compound  symmetry  theory  remark  result  experiment
Tl2MnPdF6  Fm-3m, #225  r2SCAN+U  -  maximum local magnetic moment 4.10 μ_B; μ0M 0.23 T; ferromagnetic stabilization energy relative to the lowest competing magnetic order -192 meV per magnetic atom  -
Cs2NiO3  Cmcm, #63  DFT (r2SCAN)  -  maximum local magnetic moment 1.79 μ_B; μ0M 0.00 T; ferromagnetic stabilization energy relative to the lowest competing magnetic order -274 meV per magnetic atom  -
Mn3O4  R-3m, #166  r2SCAN+U  -  maximum local magnetic moment 4.20 μ_B; μ0M 0.00 T  Mn3O4 (body-centred tetragonal, I41/amd): saturation magnetisation 0.274 T (0 K); Mn3O4 (hausmannite, I41/amd): ordered moment 3.25 μB (for Mn, 4.7 K, octahedral B' site)
Ti2NbCl6  P-31m  r2SCAN+U+rVV10  the magnetic order is undecided  maximum local magnetic moment 1.77 μ_B; μ0M 0.06 T  -
Mn2FeBe3  R-3m, #166  DFT (r2SCAN)  -  maximum local magnetic moment 3.33 μ_B; μ0M 0.00 T; modulus of the electron spin polarization P(EF) 0.0 %; ferromagnetic stabilization energy relative to the lowest competing magnetic order -73.1 meV per magnetic atom  -
FeGa2Se4  P-42c  r2SCAN+rVV10  -  maximum local magnetic moment 3.31 μ_B; μ0M 0.00 T; ferromagnetic stabilization energy relative to the lowest competing magnetic order -27.8 meV per magnetic atom  -
Ba3CrSbO3  P63/m, #176  r2SCAN+rVV10  -  maximum local magnetic moment 2.25 μ_B; μ0M 0.00 T; ferromagnetic stabilization energy relative to the lowest competing magnetic order -270 meV per magnetic atom  -
NaMnCr3S6  C2, #5  DFT (r2SCAN)  -  maximum local magnetic moment 4.38 μ_B; μ0M 0.83 T  -
K2CoPdCl6  P21/c, #14  r2SCAN+U+rVV10  -  maximum local magnetic moment 2.62 μ_B; μ0M 0.00 T; ferromagnetic stabilization energy relative to the lowest competing magnetic order -44 meV per magnetic atom  -
Na13Ca2U2P3  R-3m, #166  DFT (r2SCAN)  -  maximum local magnetic moment 2.16 μ_B; μ0M 0.00 T; modulus of the electron spin polarization P(EF) 0.0 %; ferromagnetic stabilization energy relative to the lowest competing magnetic order -24 meV per magnetic atom  -
BaNiSb2O6  R3  r2SCAN+U  -  maximum local magnetic moment 1.69 μ_B; μ0M 0.00 T; ferromagnetic stabilization energy relative to the lowest competing magnetic order -10 meV per magnetic atom  -
CrMn6C3  P63mc, #186  DFT-PBE  -  maximum local magnetic moment 0.53 μ_B; μ0M 0.00 T; modulus of the electron spin polarization P(EF) 0.0 %; ferromagnetic stabilization energy relative to the lowest competing magnetic order -1 meV per magnetic atom  -
LiTlCoS2  P21/c, #14  DFT (r2SCAN)  -  maximum local magnetic moment 2.22 μ_B; μ0M 0.00 T; ferromagnetic stabilization energy relative to the lowest competing magnetic order -117 meV per magnetic atom  -
CsNi3F12  P-1, #2  r2SCAN+U  -  maximum local magnetic moment 1.00 μ_B; μ0M 0.05 T  -
HoCrWO6  Pna21  r2SCAN+U  4f moments left out  maximum local magnetic moment 2.38 μ_B; μ0M 0.00 T; ferromagnetic stabilization energy relative to the lowest competing magnetic order -3 meV per magnetic atom  ordered moment 8.7 μB (polar orthorhombic, ordered Cr/W, for Ho, 2 K, neutron powder diffraction)
Mn2Si2O7  C2/m, #12  r2SCAN+U+rVV10  -  maximum local magnetic moment 3.30 μ_B; μ0M 0.00 T; ferromagnetic stabilization energy relative to the lowest competing magnetic order -9.5 meV per magnetic atom  -